1. PbHf$_{3}$Se$_{8}$ (space group Cmmm), uniaxial strain ε = +0.75% along [010]: SevenNet-l3i5 (machine-learned potential) volume 28.3 Å³ per atom
2. RuCoPtSi$_{6}$ (space group Imm2), ε$_{biax}$ = -1% in the (100) plane: DFT-PBE volume 14.6 Å³ per atom
3. rock-salt GeC: DFT-PBEsol volume 10.2 Å³ per atom
4. GaAl$_{2}$PAs$_{2}$ (space group P3m1), ε$_{biax}$ = +1% in the (0001) plane: GFN1-xTB (tight binding) volume 22.4 Å³ per atom
5. CuAlCr$_{4}$S$_{8}$ (space group F$\bar{4}$3m), ε$_{biax}$ = +0.5% in the (111) plane: MACE-MPA-0 (machine-learned potential) volume 17.7 Å³ per atom
6. Sr$_{2}$TiRuO$_{6}$ (space group I4/m), ε$_{biax}$ = +1% in the (001) plane: MACE-MPA-0 (machine-learned potential) volume 12.6 Å³ per atom
7. cubic double perovskite Ba$_{2}$YNbO$_{6}$: DFT-PBE volume 15.4 Å³ per atom [observed: volume 14.99 Å³/atom (diffraction)]
8. MoP$_{2}$ (space group C2/m), ε$_{biax}$ = +3% in the (001) plane: DFT-PBE volume 15.3 Å³ per atom
9. ordered SrGa$_{1.5}$Al$_{2.5}$ (space group P2), P = 4 GPa: DFT-PBEsol volume 20.1 Å³ per atom
10. ordered In$_{0.5}$Ga$_{0.5}$AlO$_{3}$ (space group Cm), ε$_{biax}$ = +4.5% in the (100) plane: MACE-MPA-0 (machine-learned potential) volume 11.7 Å³ per atom
11. SrMg$_{2}$CO (space group P3m1), ε$_{biax}$ = -2.4% in the (10$\bar{1}$0) plane: PBE+D3 volume 15.2 Å³ per atom
12. In$_{3}$Sn$_{2}$ (space group C2/m): DFT-PBE volume 27.4 Å³ per atom
13. La$_{2}$LuAlO$_{6}$ (space group C2/m), uniaxial strain ε = +0.8% along [001]: PBE+D3 volume 12.9 Å³ per atom
14. Ti$_{3}$VSi$_{2}$Ge$_{2}$ (space group Pmmm), ε$_{biax}$ = +1.6% in the (001) plane: DFT-r2SCAN volume 15.1 Å³ per atom
15. 3C-SiC, ε$_{biax}$ = +0.5% in the (001) plane: PET-MAD-S 1.6 (machine-learned potential) volume 10.4 Å³ per atom [observed: unstrained SiC (F-43m): volume 10.35 Å³/atom (diffraction)]
16. Ag (space group Fm-3m), at 6 GPa: DFT-PBEsol volume 15.9 Å³ per atom [observed: Ag (Fm-3m) at ambient pressure: volume 17.05 Å³/atom (293 K, diffraction)]
17. ordered Ta$_{0.5}$Nb$_{0.5}$Ni$_{3}$ (space group P4/mmm): DFT-PBE volume 12.5 Å³ per atom
18. ordered Mg$_{0.375}$Zn$_{0.625}$O (space group Pm), uniaxial strain ε = +2% along [001]: rigid-ion Morse (force field) volume 11.9 Å³ per atom
19. Mo3ReS8 (space group P-6m2): r2SCAN+D3(BJ) volume 17.8 Å³ per atom
20. In3P2Sb (space group Imm2): PBE+D3(BJ) volume 28.7 Å³ per atom
21. dolomite-type Mg$_{0.5}$Cd$_{0.5}$CO$_{3}$, ε$_{biax}$ = -0.5% in the (0001) plane: PET-MAD-S 1.6 (machine-learned potential) volume 10.2 Å³ per atom [observed: unstrained Mg0.5Cd0.5CO3 (R-3): volume 10.30 Å³/atom (diffraction)]
22. HfSSe (space group P21/m): DFT (LDA) volume 22.1 Å³ per atom
23. ordered PbSe$_{0.5}$Te$_{0.5}$ (space group R$\bar{3}$m), ε$_{biax}$ = +0.5% in the (0001) plane: DFT-r2SCAN volume 32.2 Å³ per atom
24. Si$_{6}$GeSn$_{5}$ (space group P3m1): DFT-PBEsol volume 26.8 Å³ per atom